First-principles data

Calculations on Zr₅AlSb₃ [P6₃/mcm] with r²SCAN yield a volume per atom of 21.2 Å³ per atom.
Calculations on scandium orthophosphate [C222₁] with r²SCAN yield a volume per atom of 21.6 Å³ per atom. When ScPO4 (I41/amd) is measured, the volume is 10.50 Å³/atom (diffraction).
With r2SCAN+rVV10, we obtain for BaSnSb₂ [Pnma] a volume per atom of 34.8 Å³ per atom.
With GGA-PBEsol, we obtain for AcPt2In4 [Pnma] a volume per atom of 22.3 Å³ per atom.
With r²SCAN, we obtain for Mg2ZnSe2S [Cmc21] a volume per atom of 23.9 Å³ per atom.
With r2SCANh, we obtain for chalcopyrite NaPN₂ [I-42d] a volume per atom of 10.7 Å³ per atom. As measured, it has a volume of 10.78 Å³/atom (diffraction).
With r²SCAN, we obtain for DyCo₃Si₂ [Imma] a volume per atom of 13.2 Å³ per atom.
With r²SCAN, we obtain for ZrCuSiAs-type LaZnAsO a volume per atom of 19.0 Å³ per atom.
Calculations on LiCuAl₂Se₄ [I-4] with r²SCAN yield a volume per atom of 22.2 Å³ per atom.
Calculations on Ti₃MoB₄ [Pm] with r²SCAN yield a volume per atom of 10.4 Å³ per atom.
Calculations on BiAuO₂ [C2/c] with HSE yield a volume per atom of 20.4 Å³ per atom.
With r2SCAN+U, we obtain for Cu₃ScO₆ [Cmmm] a volume per atom of 10.2 Å³ per atom.